Calculated properties

With r2SCAN, we obtain for ordered Rb₀.₅Na₁.₅Te (No. 164) (lattice parameters set to RbAg₃Te₂ values) a lowest zone-center optical phonon frequency (negative if imaginary) of -125.2 cm⁻¹, a mean high-frequency relative permittivity of 4.620 and a polarization-averaged long-wavelength refractive index of 2.150.
With HSE06, we obtain for BaMn₂Sb₂ (No. 139) (uniaxial strain ∥ [100]: +1%) (remark: not the ground state) a N(E) within ~0.2 eV of E_F of 0.132 states/eV per atom, a spin polarization near the Fermi level of -22.71 % and a largest atomic spin magnetic moment of 4.643 μ_B. Experimentally, unstrained BaMn2Sb2 (tetragonal ThCr2Si2-type, I4/mmm) has an ordered moment of 3.83 μB (single crystal, for Mn, 6 K, single-crystal neutron diffraction).
Calculations on HgMg₃S₃Te (No. 160) with HISS yield a calculated E_g of 1.24 eV.
With LDA, we obtain for AuCrSe2 (R3m) (remark: doubtful: it includes the strain energy of another functional's geometry) a ΔH_f of -0.09 eV/atom.
Calculations on CaC2-type BaO₂ (-3% [100] uniaxial strain, lateral dimensions fixed) with DD-r2SCANH yield a calculated E_g of 5.17 eV.
With PBEsol0, we obtain for SnS₂ (No. 166) (uniaxial strain ∥ [1-100]: +4.5%) a calculated minimum vertical band gap of 2.972 eV. In experiments on unstrained SnS2 (P-3m1), the smallest direct gap is 2.88 eV (optical measurement).
Calculations on LaLuAg₂Cu₂Zn₆ (No. 44) (-1.6% equibiaxial strain in (010)) with HSE06 yield a volume of 17.5 Å³ per atom.
With PBEsol, we obtain for SnSi5 (Imm2) (on the lattice of GeSi5) (remark: doubtful: the gap is so narrow that the bands may be crossed or inverted) a calculated minimum vertical band gap of 0.312 eV.
With WC, we obtain for SnCdHgZnS4 (Pm) (remark: doubtful: it includes the strain energy of another functional's geometry) a ΔH_f of -0.44 eV/atom.
Calculations on Zn4S3Te (R3m) (-3% uniaxial strain along [0001]) with r2SCAN yield a strain-induced change in total energy of 6.950 meV per atom and a tension-positive uniaxial stress of -3.380 GPa.
With TASK, we obtain for CsMgAs (No. 12) a directionally averaged hole effective mass (harmonic mean) of 0.693 m₀.
Calculations on CrO₂ (No. 225) (lattice parameters set to WO₂ values) with WC yield a lowest zone-center optical phonon frequency (negative if imaginary) of 244.1 cm⁻¹.